{"formula": "cubic NbLi3S4", "sg": "P-43m", "xc": "DFT (PBE)", "hole effective mass (harmonic mean over directions) [m_0]": 2.132}
{"formula": "orthorhombic MnVB", "sg": "Fmmm", "xc": "DFT (PBEsol)", "average volume per atom [A^3/atom]": 9.3}
{"formula": "cubic InAu4Y", "sg": "F-43m", "xc": "DFT-LDA", "average volume per atom [A^3/atom]": 19.2}
{"formula": "La2Ti2O7", "sg": "Cmc21", "xc": "HSE06 hybrid DFT", "calculated smallest valence-to-conduction band gap at the same k-point [eV]": 4.609, "experimental value": "La2Ti2O7 (monoclinic perovskite, P21): band gap 3.8 eV"}
{"formula": "HfZrO4", "sg": "I41/a", "xc": "LAK", "remark": "doubtful: it includes the strain energy of another functional's geometry", "formation enthalpy [eV/atom]": -3.84}
{"formula": "trigonal WSSe", "sg": "P3m1", "xc": "PBE+D3(BJ)", "average volume per atom [A^3/atom]": 18.6}
{"formula": "WS3", "sg": "Pm-3m", "case": "+2.4% biaxial strain in the (111) plane, other dimensions held", "xc": "DFT (PBEsol)", "strain energy E_s [meV/atom]": 18.35, "average in-plane stress (tensile positive) [GPa]": 4.790}
{"formula": "orthorhombic Ag3K3P2", "sg": "Pmmm", "xc": "DFT (PBEsol)", "average volume per atom [A^3/atom]": 36.7}
{"formula": "Pb2SSe", "sg": "R-3m", "xc": "HSE06 hybrid DFT", "calculated bandgap energy [eV]": 0.89, "experimental value": "PbS0.5Se0.5 (alloy, Fm-3m): band gap 0.33 eV (300 K)"}
{"formula": "tetragonal BiCe2O2", "sg": "I4/mmm", "case": "under biaxial strain of -1.5% in the (100) plane", "xc": "DFT (PBEsol)", "unit-cell edge length c [Å]": 12.58, "density [g/cm3]": 8.751, "average nearest-neighbour interatomic distance [Å]": 2.519, "d_min(O–first shell) [Å]": 2.293, "d_max from O to its first coordination shell [Å]": 2.325, "strain along the (100) plane normal [%]": 1.104, "experimental value": "unstrained BiCe2O2 (I4/mmm): c = 13.74 Å (powder)"}
{"formula": "tetragonal Al2CuPtCo2", "sg": "P-4m2", "xc": "DFT (PBEsol)", "formation enthalpy [eV/atom]": 0.05}
{"formula": "cubic SbBa3", "sg": "Fm-3m", "xc": "SCAN", "average volume per atom [A^3/atom]": 41.6}
{"formula": "orthorhombic Pb2TiZr", "sg": "Pmma", "xc": "DFT-LDA", "mean density of states in a window of roughly ±0.2 eV centred on E_F [states/eV per atom]": 0.529}
{"formula": "orthorhombic CuFeY", "sg": "Imma", "xc": "DFT-LDA", "magnetic moment per atom [μ_B/atom]": 0.38}
{"formula": "rhombohedral TaBGe2", "sg": "R3m", "xc": "revTPSS", "mean density of states in a window of roughly ±0.2 eV centred on E_F [states/eV per atom]": 0.750, "mean magnitude of the group velocity on the Fermi surface [10⁵ m/s]": 5.293}
{"formula": "SnZrS2Se2", "case": "free-standing 2D crystal", "xc": "HSE06 hybrid DFT", "remark": "doubtful: the step to a band edge, which was taken from another method's bands, may not hold here", "ionization potential (IP) [eV]": 6.26}
{"formula": "trigonal TiSSe", "sg": "P3m1", "xc": "optB88-vdW", "remark": "without LO-TO splitting", "highest-frequency Γ mode without LO–TO splitting [cm⁻¹]": 350}
{"formula": "tetragonal Hg2MgTe3", "sg": "I-4m2", "case": "-2.4% [110] uniaxial strain, lateral dimensions fixed", "xc": "DFT (PBEsol)", "strain energy E_s [meV/atom]": 3.226, "σ_uniaxial (tensile > 0) [GPa]": -1.262}
{"formula": "rhombohedral GaInSe2", "sg": "R3m", "xc": "PBE+D3(BJ)", "compression modulus [GPa]": 29}
{"formula": "Nb2CS2", "case": "sheet, +3% uniaxial strain along a shortest lattice vector", "xc": "DFT-LDA", "average nearest-neighbour interatomic distance [Å]": 2.304, "thickness between the outermost atoms [Å]": 5.567, "d_min(S–first shell) [Å]": 2.469, "d_max from S to its first coordination shell [Å]": 2.484, "in-plane transverse strain [%]": -0.644}
{"formula": "trigonal TaTi2HfN4", "sg": "P3m1", "case": "[0001], [1-100] shear strain component = +3.6%", "xc": "DFT (PBE)", "average nearest-neighbour interatomic distance [Å]": 2.144, "d_min(Hf–first shell) [Å]": 2.190, "d_max from Hf to its first coordination shell [Å]": 2.280}
{"formula": "Ti3CN2", "sg": "P-3m1", "xc": "PET-OMAD-S (machine-learned potential)", "lowest zone-center optical phonon frequency (negative if imaginary) [cm⁻¹]": 190.0}
{"formula": "rhombohedral GeSn4", "sg": "R-3m", "case": "uniaxial strain ε = -1.2% along [010]", "xc": "r2SCAN meta-GGA", "mean density of states in a window of roughly ±0.2 eV centred on E_F [states/eV per atom]": 0.043}
{"formula": "LuGa2AlO6", "sg": "R3", "xc": "DFT (PBEsol)", "density [g/cm3]": 7.025, "average nearest-neighbour interatomic distance [Å]": 1.945, "a-axis lattice constant [Å]": 5.108, "unit-cell edge length c [Å]": 13.73, "average of the 6 shortest interatomic distances from the Lu site [Å]": 2.216}
{"formula": "NiPt", "sg": "P-6m2", "case": "+3.6% uniaxial strain along [0001], other dimensions held", "xc": "DFT-LDA", "mean density of states in a window of roughly ±0.2 eV centred on E_F [states/eV per atom]": 1.825, "mean magnitude of the group velocity on the Fermi surface [10⁵ m/s]": 2.417, "spin polarization near the Fermi level [%]": -73.79, "maximum site-projected spin moment [μ_B]": 0.773, "σ_uniaxial (tensile > 0) [GPa]": 12.52, "experimental value": "unstrained Ni0.5Pt0.5 (alloy, Fm-3m): ordered moment 0.28 μB (for Ni, magnetic diffuse neutron scattering)"}
{"formula": "tetragonal AlIn2ScN4", "sg": "P-42m", "xc": "MACE-MPA-0+D3(BJ) (machine-learned potential)", "remark": "without LO-TO splitting", "highest-frequency Γ mode without LO–TO splitting [cm⁻¹]": 643}
{"formula": "orthorhombic W2TaZrSi8", "sg": "C222", "case": "uniaxial strain ε = -3% along [100]", "xc": "DFT (PBE)", "mean density of states in a window of roughly ±0.4 eV centred on E_F [states/eV per atom]": 0.373}
{"formula": "CsAu3O2", "sg": "P-3m1", "xc": "r2SCAN meta-GGA", "hole effective mass (harmonic mean over directions) [m_0]": 0.670}
{"formula": "wurtzite ZnTe", "sg": "P63mc", "xc": "DFT (PBEsol)", "lowest zone-center optical phonon frequency (negative if imaginary) [cm⁻¹]": 39.11}
{"formula": "cubic ZnMgSe2", "sg": "Fd-3m", "xc": "AM05", "formation enthalpy [eV/atom]": -0.78}
{"formula": "orthorhombic NiPd2B3", "sg": "Cmcm", "case": "uniaxial strain ε = +3% along [010]", "xc": "DFT (PBEsol)", "a-axis lattice constant [Å]": 3.140, "lattice constant b [Å]": 23.87, "unit-cell edge length c [Å]": 3.031, "density [g/cm3]": 8.890, "average nearest-neighbour interatomic distance [Å]": 1.999, "d_min(B–first shell) [Å]": 1.750}
{"formula": "tetragonal SnGa2Ti2Ge", "sg": "P4mm", "case": "under biaxial strain of -2.4% in the (001) plane", "xc": "DFT (PBEsol)", "a-axis lattice constant [Å]": 3.938, "unit-cell edge length c [Å]": 6.564, "density [g/cm3]": 6.959, "average nearest-neighbour interatomic distance [Å]": 2.646, "d_min(Sn–first shell) [Å]": 2.601, "d_max from Sn to its first coordination shell [Å]": 2.872}